DFT results

formula	space group	system	method	remark	result	measured
TaN	P63/mmc	-	DFT-PBE	-	mean atomic volume 10.6 A^3/atom	volume 9.89 Å³/atom (diffraction)
HfTaO₄	P2₁/c	-	revPBE	doubtful: it includes the strain energy of another functional's geometry	formation energy -2.77 eV atom⁻¹	-
alpha-quartz germanium(IV) oxide	P3₂21	1.5 GPa	DFT-PBEsol	-	cell length a 4.905 angstrom; lattice parameter c 5.656 angstrom; density ρ 4.423 g/cm3; ΔV/V -3.857 %	GeO2 (α-quartz type, P3121) at ambient pressure: a = 4.987, c = 5.652 Å (299 K), density 4.228 g/cm³ (298 K)
CdZnSe₂	P3m1	-	vdW-DF2	-	bulk modulus 41 GPa	-